Computed values

Measurements on unstrained CeO2 (fluorite, Fm-3m) find a smallest direct gap of 3.37 eV (powder, diffuse reflectance). Within hybrid DFT (HSE06), ceria (CeO2) (Fm-3m) (+1.5% uniaxial strain along [001], other dimensions held) is found to have a calculated smallest direct gap of 3.572 eV.
monoclinic Hf1 O7 Si2 V1 (C2) (P = 3 GPa) was studied in hybrid DFT (HSE06), where its lattice constant a equals 6.492 Å, its lattice constant b equals 8.456 Å, its lattice constant c equals 4.690 Å, its density equals 5.243 g/cm³, its mean distance to the nearest neighbour equals 1.701 Å and its shortest distance from Si to its first shell of neighbours equals 1.597 Å.
trigonal Cd2 Ga2 S5 (P-3m1) was studied in r2SCAN+D3(BJ), where its energy of formation equals -0.8 eV per atom.
Within DFT (PBEsol), tetragonal Cu1 Fr1 Li1 Po2 (I-4m2) is found to have a lowest optical phonon at the zone centre (negative if imaginary) of 45.94 cm⁻¹.
Within hybrid DFT (HSE06), rhombohedral Cd1 Hg1 Se1 Te1 (R3m) (biaxially strained by +3% in the (0001) plane) is found to have a calculated band gap of 0.3 eV.
trigonal Bi2 Sb1 Sc3 (P-3m1) was studied in MACE-MPA-0 (machine-learned potential), where its shear modulus (Hill average) equals 35.21 GPa, its Young's modulus (Hill average) equals 88.78 GPa, its elastic constant C11 equals 106.7 GPa, its elastic constant C12 equals 34.81 GPa, its elastic constant C13 equals 44.71 GPa and its elastic constant C33 equals 94.76 GPa.
Within DFT (r2SCAN), rhombohedral ordered CdS0.2Te0.8 (R3m) (+1.6% uniaxial deformation along [1-100]) is found to have an energy relative to the unstrained cell of 1.069 meV/atom and a uniaxial stress, positive in tension of 0.654 GPa.
trigonal Mo2 V1 (P-3m1) was studied in DFT (r2SCAN), where its volume equals 15 Å³ per atom.
hexagonal Br1 F2 Rb1 (P63/mmc) (biaxially strained by -2% in the (0001) plane) was studied in revTPSS, where its energy relative to the unstrained cell equals 2.782 meV/atom and its mean in-plane stress, positive in tension equals -0.357 GPa.
Within DFT (r2SCAN), trigonal F6 Mg1 Zn2 (P-31m) (P = 4 GPa) is found to have a static permittivity of 7.
rhombohedral Cd7 S2 Se3 Te2 (R3m) was studied in r2SCAN+rVV10, where its energy of formation equals -0.7 eV per atom.
Zr2HfN (P63/mmc) (on the lattice of Zr2TiN) was studied in r2SCAN+D3(BJ)-ATM, where its density of states within about 0.2 eV of the Fermi level equals 0.750 states/eV per atom.
Within SevenNet-0+D3(BJ) (machine-learned potential), trigonal Cl1 Cs3 F2 (P-3m1) is found to have an elastic constant C44 of 11.70 GPa, a Poisson's ratio (Hill average) of 0.281, a longitudinal speed of sound in a polycrystal of 2.778 km/s, a transverse speed of sound in a polycrystal of 1.534 km/s and an elastic Debye temperature of 160.8 K.
TiV2Si2C5 (P3m1) (on the lattice of TiNb2Si2C5) was studied in DFT (r2SCAN), where its lowest optical phonon at the zone centre (negative if imaginary) equals 87.26 cm⁻¹.
2H-WS2 (P63/mmc) (+2% biaxial strain in the (0001) plane) was studied in PET-OMAD-S+D3(BJ) (machine-learned potential), where its energy relative to the unstrained cell equals 12.88 meV/atom and its mean in-plane stress, positive in tension equals 6.030 GPa.
monoclinic Ag1 Al6 (C2/m) was studied in DFT (r2SCAN), where its electron-phonon coupling constant λ equals 0.457 and its electrons' mean free path at 300 K equals 14.05 nm.
Within HSE06+D3(BJ), trigonal Hf2 S1 Se2 Te1 (P3m1) is found to have an energy of formation of -1.5 eV per atom.
Within DFT (PBEsol), monoclinic ordered TlCl0.4Br0.6 (C2/m) is found to have a mean electronic relative permittivity of 5.107 and a long-wavelength refractive index (mean over directions) of 2.260.
As measured, MgSiAs2 (I-42d) has a band gap of 1.83 eV. chalcopyrite MgSiAs2 (I-42d) was studied in hybrid DFT (HSE06), where its calculated band gap equals 1.8 eV.
Within r2SCAN+D3(BJ), trigonal Pt1 Se4 Ti1 (P-3m1) is found to have a lattice constant a of 3.639 Å, a lattice constant c of 11.39 Å, a density of 7.103 g/cm³ and a mean distance to the nearest neighbour of 2.532 Å.
tetragonal Ge2 Hf1 O8 Zr1 (I-4m2) (+3% (100) biaxial strain, out-of-plane dimension fixed) was studied in DFT (PBEsol), where its static permittivity equals 18.
tetragonal As1 B2 N1 (I-42d) (in the B2NP lattice) was studied in DSH, where its calculated smallest direct gap equals 3.258 eV.
tetragonal Co2 Pt1 Ti1 (P4/mmm) (biaxially strained by -0.75% in the (001) plane) was studied in LDA (VWN), where its net moment equals 0.4 μB per atom.
trigonal Hf1 Pt1 S3 Te1 (P3m1) was studied in hybrid DFT (HSE06), where its calculated band gap equals 0.0 eV.
rhombohedral Co1 Hf1 Ni1 Si3 (R3m) (biaxially strained by -0.5% in the (0001) plane) was studied in PET-OMAD-S (machine-learned potential) (remark: without LO-TO splitting), where its top optical phonon equals 347 cm⁻¹.
Within DFT (r2SCAN), orthorhombic Cs2 O1 P2 S5 (Imm2) (remark: doubtful) is found to have a hole mass (harmonic mean over directions) of 1.712 m_e.
tetragonal Hf2 O7 Ra2 Sr1 (I4/mmm) was studied in hybrid DFT (HSE06) (remark: without LO-TO splitting), where its top optical phonon equals 746 cm⁻¹.
tetragonal As1 Au1 Ca1 (I41md) was studied in PBEsol+D3(BJ), where its calculated band gap equals 0.0 eV.
Within DFT (r2SCAN), triclinic Br3 Cd1 Cl2 I1 Ir1 Rb1 (P1) is found to have an energy of formation of -1.1 eV per atom.
TaRuNiCu (Pmmm) (-0.8% biaxial strain in the (001) plane) was studied in PET-OMat-S (machine-learned potential), where its energy relative to the unstrained cell equals 2.122 meV/atom and its mean in-plane stress, positive in tension equals -3.221 GPa.
Within DFT (r2SCAN), tetragonal Ca1 Cs1 H4 Rb1 (I4mm) (remark: without LO-TO splitting) is found to have a top optical phonon of 1095 cm⁻¹.
monoclinic Bi1 La1 Rb2 S4 (P2/m) was studied in DFT (r2SCAN) (remark: without LO-TO splitting), where its top optical phonon equals 257 cm⁻¹.